Computed values

Formula, Space group, System, Method, Remark, Result, lab value
Ti₄AlC₂Sn, P6̄m2, -, GGA-PBE, -, DOS near EF (about ±0.2 eV) 0.351 states/eV per atom, -
NiCoTi₂Ge₂, Pmn2₁, "+2.4% biaxial strain parallel to (001), zero out-of-plane strain", GGA-PBE, -, DOS near EF (about ±0.4 eV) 0.775 states/eV per atom; E_strain 15.86 meV per atom; mean in-plane stress σ∥ (positive = tensile) 7.267 GPa, -
gamma-CuI, F4̄3m, -, PBEsol+D3(BJ), doubtful, bulk modulus K 74 GPa, "bulk modulus 36.6 GPa (powder, high-pressure neutron diffraction)"
Ge4SSe2Te, Pm, Pm order with 22% unlike pairs, rev-vdW-DF2, -, volume 24 Å^3/atom, -
ordered Mg₀.₅Zn₀.₅SnO₃, Cm, -, GGA-PBE, -, volume 13 Å^3/atom, -
SnHfS₂Se₂, -, 2D sheet, DFT-LDA, doubtful, work function Φ 6.3 eV, -
BiSbS₃, P2₁/m, -, HSE06@PBE, -, calculated minimum direct energy gap 0.940 eV, -
Zn4Te3Se, P-43m, -, PET-OMAD-S (machine-learned potential), without LO-TO splitting, highest Γ-point phonon frequency 190 cm⁻¹, -